Calculated properties

WZrN₂ (space group No. 187) / PBE (remark: doubtful: it includes the strain energy of another functional's geometry) / ΔE_f: -0.93 eV per atom
Hf3Si3N8 (space group R3) / PBEsol / ΔE_f: -1.30 eV per atom
MgSn2Br6 (space group P-31m) / MACE-MPA-0 (machine-learned potential) / ΔE_f: -1.11 eV per atom
Zr₂GeSi₃N₈ (space group No. 12) / LDA / ΔE_f: -1.27 eV per atom
chalcopyrite GaLiTe₂ / PBE / ΔE_f: -0.63 eV per atom
HfSi₂O₆ (space group No. 5) / PBEsol / ΔE_f: -3.03 eV per atom
Hf₃CN₂ (space group No. 139) / rev-vdW-DF2 (remark: doubtful: it includes the strain energy of another functional's geometry) / ΔE_f: -1.81 eV per atom
ZnSiN₂ (space group No. 160) / PBE+D3(BJ) (remark: doubtful: it includes the strain energy of another functional's geometry) / ΔE_f: -0.52 eV per atom
Sn₂ZrHfSe₈ (space group No. 5) / PBEsol / ΔE_f: -0.57 eV per atom
WSeTe (space group P-3m1) / rev-vdW-DF2 / ΔE_f: -0.27 eV per atom
Nb₃TaC₄ (space group No. 221) / r2SCAN / ΔE_f: -0.70 eV per atom
B2 RhMn / PBEsol / ΔE_f: -0.09 eV per atom
Ta2S5 (space group C2/m), sheet, 1 layer / PBE+D3(BJ) / ΔE_f: -0.81 eV per atom
Cr₂Ti₅HfN₈ (space group No. 139) / PBEsol (remark: not the ground state) / ΔE_f: -1.59 eV per atom
Al₂In₂HgCdO₈ (space group No. 6) / revTPSS (remark: doubtful: it includes the strain energy of another functional's geometry) / ΔE_f: -1.76 eV per atom
Hg₅CdS₆ (space group No. 6) / r2SCAN (remark: doubtful: it includes the strain energy of another functional's geometry) / ΔE_f: -0.32 eV per atom
wurtzite InSb (space group No. 186) / PBEsol / ΔE_f: -0.06 eV per atom [expt.: InSb (zincblende, F-43m): formation enthalpy = -30.5 kJ/mol (300 K)]
HfSiO₄ (space group No. 65) / PBEsol (remark: doubtful: it includes the strain energy of another functional's geometry) / ΔE_f: -3.06 eV per atom [expt.: HfSiO4 (hafnon (zircon structure), I41/amd): formation enthalpy = -2050.6 kJ/mol (298 K, drop solution calorimetry)]
orthorhombic PtSi (space group No. 62) / SevenNet-l3i5 (machine-learned potential) / ΔE_f: -0.68 eV per atom [expt.: formation enthalpy = -120 kJ/mol (298.15 K)]
Bi₅AlGa₄ (space group No. 44) / PET-OMat-S (machine-learned potential) / ΔE_f: 0.06 eV per atom
Hf2ZrS4Se2 (space group C2/m) / vdW-DF-C09 / ΔE_f: -1.70 eV per atom
HgCdTe₂ (space group No. 8) / SevenNet-0+D3(BJ) (machine-learned potential) / ΔE_f: -0.23 eV per atom
GeSb₂Te₄ (space group No. 160), two-dimensional structure, thickness 1 layer / vdW-DF2 (remark: doubtful: it includes the strain energy of another functional's geometry) / ΔE_f: 0.04 eV per atom
AlInY₃N₅ (space group No. 44) / SevenNet-l3i5 (machine-learned potential) / ΔE_f: -1.06 eV per atom